Computed values

CsO3Br (R3m) was studied in r2SCAN, where its unit cell dimension a equals 6.510 Å, its unit-cell parameter c equals 8.203 Å, its density equals 4.315 g/cm3, its mean nearest-neighbour distance equals 1.982 Å and its avg. distance from Cs to its 9 NNs equals 3.274 Å. In the lab, it shows a = 6.506, c = 8.23 Å (298 K, X-ray powder diffraction).
Within r2SCAN, CuTlTe2 (I-42d) is found to have a theoretical band gap E_g of 0.00 eV. As measured, CuTlTe2 (phase not stated) has a band gap of 0.9 eV.